Simulation summary

According to DFT-PBEsol, Al on the Zn site in ZnBi$_{2}$MnO$_{6}$ (space group No. 146) (1 in every 4 substituted) (remark: doubtful) has a computed width of the largest electronic gap close to E$_{F}$ of 0.591 eV.

At the SCAN+rVV10 level, CsH$_{4}$MnO$_{2}$F$_{4}$ (space group No. 15) (remark: doubtful) shows a computed width of the largest electronic gap close to E$_{F}$ of 1.752 eV.

At the HISS level, Cl on the Se site in stannite Cu$_{2}$CdGeSe$_{4}$ (1 in every 16 substituted) (remark: doubtful) shows a computed width of the largest electronic gap close to E$_{F}$ of 0.793 eV. Measurements on undoped Cu2CdGeSe4 (I-42m) find a band gap of 1.29 eV (300 K).

At the sX-LDA level, a neutral vacant O site (site 2 of 2) in La$_{2}$Hf$_{3}$O$_{9}$ (space group No. 197) (28-site supercell) shows a computed width of the largest electronic gap close to E$_{F}$ of 3.423 eV and a computed HOMO-LUMO energy gap ΔE$_{HL}$ of 0.700 eV.

At the DFT-HSE06 level, P on the Se site in CsNa$_{2}$SbSe$_{4}$ (space group No. 121) (1 in every 16 substituted) shows a computed width of the largest electronic gap close to E$_{F}$ of 1.485 eV, a computed HOMO-LUMO energy gap ΔE$_{HL}$ of 1.485 eV, a net spin magnetisation per cell of 1 Bohr magnetons and a largest local magnetic moment (spin contribution) of 0.507 Bohr magnetons.

At the DFT-HSE06 level, CsSnTe$_{2}$S (space group No. 2) shows a computed width of the largest electronic gap close to E$_{F}$ of 1.460 eV and a computed HOMO-LUMO energy gap ΔE$_{HL}$ of 1.460 eV.

According to DFT-HSE06, Fe on the Sn site in Sr$_{2}$SnO$_{4}$ (space group No. 64) (1 in every 4 substituted) has a computed width of the largest electronic gap close to E$_{F}$ of 1.639 eV, a computed HOMO-LUMO energy gap ΔE$_{HL}$ of 1.639 eV, a net spin magnetisation per cell of 4 Bohr magnetons and a largest local magnetic moment (spin contribution) of 3.491 Bohr magnetons. Measurements on undoped Sr2SnO4 (Cmce) find an optical gap of 4.6 eV (roughly, at an unstated temperature, by optical absorption).

At the DFT-HSE06 level, Cd substituting for Mg in Mg4P6N12S (space group I-43m) (1 in 8) shows a computed width of the largest electronic gap close to E$_{F}$ of 5.850 eV and a computed HOMO-LUMO energy gap ΔE$_{HL}$ of 5.850 eV.

According to DFT-PBEsol, Cs$_{2}$ZrCl$_{6}$ (space group No. 225) has a computed width of the largest electronic gap close to E$_{F}$ of 3.629 eV and a computed HOMO-LUMO energy gap ΔE$_{HL}$ of 3.629 eV. In the lab, Cs2ZrCl6 (Fm-3m) shows an optical gap of 4.77 eV (nanostructure, UV-visible absorption onset).

According to DFT-HSE06, Cu substituting for Cd in MgCd3Te4 (space group P-43m) (1 in 12) has a computed width of the largest electronic gap close to E$_{F}$ of 1.466 eV.

At the WC level, ordered Sn$_{0.5}$Ge$_{2}$Si$_{0.5}$N$_{4}$ (space group No. 216) shows a computed width of the largest electronic gap close to E$_{F}$ of 1.928 eV and a computed HOMO-LUMO energy gap ΔE$_{HL}$ of 1.928 eV.

At the PBE0 level, a neutral Cl vacancy (site 1 of 2) in Rb2PdCl3I (space group Amm2) (28-atom cell) (remark: doubtful) shows a computed width of the largest electronic gap close to E$_{F}$ of 2.300 eV.

At the DFT-HSE06 level, ordered Cd$_{0.2}$Hg$_{0.6}$Zn$_{0.2}$S (space group No. 8) shows a computed width of the largest electronic gap close to E$_{F}$ of 0.951 eV and a computed HOMO-LUMO energy gap ΔE$_{HL}$ of 0.951 eV.

At the DFT-HSE06 level, BaPb$_{2}$S$_{3}$ (space group No. 164) shows a computed width of the largest electronic gap close to E$_{F}$ of 1.836 eV and a computed HOMO-LUMO energy gap ΔE$_{HL}$ of 1.836 eV.

At the vdW-DF-cx level, ordered ZnSe$_{0.25}$Te$_{0.75}$ (space group No. 156) shows a computed width of the largest electronic gap close to E$_{F}$ of 0.599 eV and a computed HOMO-LUMO energy gap ΔE$_{HL}$ of 0.599 eV.

At the DD-r2SCANH level, a neutral S vacancy in AuAlS2 (space group R-3m) (64-atom cell) shows a computed width of the largest electronic gap close to E$_{F}$ of 2.954 eV and a computed HOMO-LUMO energy gap ΔE$_{HL}$ of 2.954 eV.

According to evGW@r2SCAN, a neutral N interstitial in H2HgNCl (space group Pmma) (40-atom cell) (remark: doubtful) has a computed width of the largest electronic gap close to E$_{F}$ of 3.628 eV.

According to DFT-HSE06, Ag$_{5}$SbS$_{4}$ (space group No. 36) has a computed width of the largest electronic gap close to E$_{F}$ of 1.557 eV and a computed HOMO-LUMO energy gap ΔE$_{HL}$ of 1.557 eV. As measured, Ag5SbS4 (Cmc21) has a band gap of 1.62 eV (stephanite, powder, diffuse reflectance spectroscopy).

According to vdW-DF2, Ir on the Zn site in zinc-blende ZnS (1 in every 16 substituted) has a computed width of the largest electronic gap close to E$_{F}$ of 0.594 eV and a computed HOMO-LUMO energy gap ΔE$_{HL}$ of 0.594 eV. As measured, undoped ZnS (zincblende, F-43m) has a band gap of 3.7 eV (300 K).

According to B1WC, Co on the Sc site (site 2 of 2) in Sc$_{2}$S$_{3}$ (space group No. 70) (1 in every 16 substituted) has a computed width of the largest electronic gap close to E$_{F}$ of 1.587 eV and a computed HOMO-LUMO energy gap ΔE$_{HL}$ of 1.587 eV. In the lab, undoped Sc2S3 (Fddd) shows a band gap of 2.53 eV (powder, diffuse reflection spectroscopy).

According to DFT-HSE06, Na$_{3}$POS$_{3}$ (space group No. 36) has a computed width of the largest electronic gap close to E$_{F}$ of 4.069 eV and a computed HOMO-LUMO energy gap ΔE$_{HL}$ of 4.069 eV.

At the DFT-HSE06 level, In on the Cu site in chalcopyrite CuBS$_{2}$ (1 in every 10 substituted) shows a computed width of the largest electronic gap close to E$_{F}$ of 1.542 eV and a computed HOMO-LUMO energy gap ΔE$_{HL}$ of 0.742 eV. Experimentally, CuBS2 (I-42d) has an optical gap of 3.61 eV (at an unstated temperature, by diffuse reflectance, on a powder).

At the DFT-PBEsol level, a neutral vacant Cd site (site 1 of 2) in Cd$_{2}$AlBiO$_{6}$ (space group No. 146) (40-site supercell) shows a computed width of the largest electronic gap close to E$_{F}$ of 0.752 eV and a computed HOMO-LUMO energy gap ΔE$_{HL}$ of 0.000 eV.

According to HSE06+D3, S on the Se site (site 1 of 2) in BPSe$_{4}$ (space group No. 16) (1 in every 32 substituted) has a computed width of the largest electronic gap close to E$_{F}$ of 2.493 eV and a computed HOMO-LUMO energy gap ΔE$_{HL}$ of 2.493 eV.

According to optB88-vdW, Pb on the Sc site in Li$_{2}$YScSe$_{4}$ (space group No. 10) (1 in every 4 substituted) has a computed width of the largest electronic gap close to E$_{F}$ of 1.148 eV and a computed HOMO-LUMO energy gap ΔE$_{HL}$ of 0.000 eV.

At the DFT-HSE06 level, Ba$_{3}$AlN$_{3}$ (space group No. 176) shows a computed width of the largest electronic gap close to E$_{F}$ of 1.138 eV and a computed HOMO-LUMO energy gap ΔE$_{HL}$ of 1.138 eV.

At the DFT-HSE06 level, Ge on the Ga site (site 4 of 7) in Ga$_{7}$P$_{3}$As$_{4}$ (space group No. 44) (1 in every 14 substituted) shows a computed width of the largest electronic gap close to E$_{F}$ of 1.159 eV and a computed HOMO-LUMO energy gap ΔE$_{HL}$ of 0.000 eV.

According to HISS, a neutral vacant S site (site 4 of 4) in ordered Sn$_{0.2}$Ge$_{0.8}$S$_{0.8}$Se$_{0.2}$ (space group No. 8) (30-site supercell) has a computed width of the largest electronic gap close to E$_{F}$ of 0.593 eV and a computed HOMO-LUMO energy gap ΔE$_{HL}$ of 0.593 eV.

At the DFT-HSE06 level, orthorhombic GdInO$_{3}$ shows a computed width of the largest electronic gap close to E$_{F}$ of 4.217 eV, a computed HOMO-LUMO energy gap ΔE$_{HL}$ of 4.217 eV and a largest local magnetic moment (spin contribution) of 6.926 Bohr magnetons.

At the DSH level, wurtzite MgSe (space group No. 186) shows a computed width of the largest electronic gap close to E$_{F}$ of 4.590 eV and a computed HOMO-LUMO energy gap ΔE$_{HL}$ of 4.590 eV. When MgSe (zinc blende, F-43m) is measured, the band gap is 4.05 eV (300 K).

At the r2SCAN0 level, Si on the Ge site in Hf$_{3}$GeO$_{8}$ (space group No. 121) (1 in every 4 substituted) shows a computed width of the largest electronic gap close to E$_{F}$ of 7.392 eV and a computed HOMO-LUMO energy gap ΔE$_{HL}$ of 7.392 eV.

At the HSE06+D3(BJ) level, HgSe (space group No. 62) shows a computed width of the largest electronic gap close to E$_{F}$ of 0.822 eV and a computed HOMO-LUMO energy gap ΔE$_{HL}$ of 0.822 eV. As measured, HgSe (F-43m) has a band gap of 0.0 eV (zero-gap material).